First-principles data

Compound & Symmetry & Case & Theory & Volume [Å³/atom] & measured \\
\hline
AgAsNa$_{2}$S$_{4}$ & No. 31 & - & DFT-PBEsol & 24.4 & - \\
AlCoPtTi & No. 216 & +1.2% axial strain in the [001] direction & PET-OMat-S (machine-learned potential) & 14.2 & - \\
Nb3W6Ta2Mo & Immm & at 1.5 GPa & DFT (r2SCAN) & 16.5 & - \\
COTe & No. 160 & +1% axial strain in the [11$\bar{2}$0] direction & vdW-DF-cx & 27.8 & - \\
S$_{6}$Se$_{4}$Sn$_{4}$V & No. 156 & - & rVV10 & 23.8 & - \\
BaMg5Ga2 & Immm & - & DFT-PBEsol & 24.5 & - \\
Mg2C3 & Pnnm & - & DFT-PBEsol & 12.5 & - \\
Ba$_{2}$NbO$_{6}$Tl & No. 148 & +0.8% axial strain in the [0001] direction & DFT (r2SCAN) & 15.0 & - \\
In$_{6}$O & No. 166 & - & hybrid DFT (HSE06) & 30.6 & - \\
Cu$_{2}$O$_{2}$Sr & No. 141 & +3% isotropic strain within the (100) plane & DFT-PBEsol & 14.7 & - \\
Ba$_{3}$Ni$_{4}$O$_{8}$Sr & No. 44 & +0.5% axial strain in the [001] direction & PET-OMat-S (machine-learned potential) & 15.9 & - \\
MgNi$_{2}$Te$_{3}$ & No. 182 & - & DFT (r2SCAN) & 20.9 & - \\
PRh$_{3}$Sr$_{4}$ & No. 25 & - & DFT-PBEsol & 26.1 & - \\
AuGe$_{4}$Rb$_{3}$ & No. 59 & - & DFT-PBEsol & 32.2 & volume 32.68 Å³/atom (diffraction) \\
aluminum orthotantalate & No. 63 & - & BLYP & 12.7 & AlTaO4 (C2/m): volume 11.73 Å³/atom (diffraction) \\
Al$_{2}$MgO$_{6}$Pb & No. 164 & - & rev-vdW-DF2 & 11.6 & - \\
CdZn4Se3Te2 & Cm & - & r²SCAN+rVV10 & 25.7 & - \\
Ir$_{3}$Nb$_{4}$Rh & No. 47 & - & hybrid DFT (HSE06) & 15.6 & - \\
SSeW & No. 187 & ordered P$\bar{6}$m2 structure with 0% unlike-atom pairs & PET-OMAD-S+D3(BJ) (machine-learned potential) & 17.6 & - \\
Al$_{8}$Hf & No. 139 & - & HISS & 16.7 & - \\
C$_{2}$PbSi$_{9}$ & No. 156 & - & r²SCAN+rVV10 & 19.0 & - \\
GeSc$_{4}$Sn$_{3}$ & No. 25 & - & DFT-PBEsol & 21.9 & - \\
As$_{3}$NaZn$_{4}$ & No. 166 & +1.6% axial strain in the [11$\bar{2}$0] direction & hybrid DFT (HSE06) & 20.7 & unstrained As3NaZn4 (R-3m): volume 20.61 Å³/atom (200 K, diffraction) \\
Al$_{3}$As$_{3}$Ga$_{4}$N$_{4}$ & No. 160 & - & PET-OMAD-S (machine-learned potential) & 15.4 & - \\
Li2SrSnSe4 & I-42m & - & DFT-PBEsol & 24.8 & - \\
carbon dioxide & No. 205 & - & optB88-vdW & 13.2 & volume 14.82 Å³/atom (150 K, diffraction) \\
Mg5Zr4 & I4/mmm & - & DFT (r2SCAN) & 22.8 & - \\
Cu3Sb & P63/mmc & - & DFT-PBEsol & 14.3 & - \\
InNZr$_{2}$ & No. 194 & - & DFT (r2SCAN) & 17.5 & - \\
Li2ZnSi & F-43m & - & PET-OMAD-S (machine-learned potential) & 13.3 & Li2ZnSi (P-3m1): volume 16.06 Å³/atom (diffraction) \\
MoSbO5 & C2/c & at 4 GPa & DFT (r2SCAN) & 11.8 & - \\
Cd$_{2}$Pb$_{3}$SnTe$_{6}$ & No. 156 & - & MACE-MPA-0 (machine-learned potential) & 32.6 & - \\